YSeF (C2/m) / r²SCAN / unit cell dimension a 7.021 Å / lattice constant b 4.054 Å / c 9.241 Å / D$_{calc}$ 4.878 g cm⁻³ / mean distance to the closest neighbouring atom 2.596 Å / mean interatomic distance between selenium and its 4 nearest neighbouring atoms 2.844 Å
AgPtNiZn (I-4m2) / PET-OMat-S (machine-learned potential) / volume per atom 14.5 A^3/atom
Ca$_2$SiO$_4$ (P2$_1$/m) / PBEsol / volume per atom 13.0 A^3/atom [measured: Ca2SiO4 (P21/c): volume 12.32 Å³/atom (diffraction)]
ordered Ba$_{0.5}$Sr$_{1.5}$CoPdN (Fmmm), +1% biaxial strain parallel to (010) / PET-MAD-S 1.6 (machine-learned potential) / elastic strain energy 2.752 meV per atom / ⟨σ$_∥$⟩ (tension positive) 2.078 GPa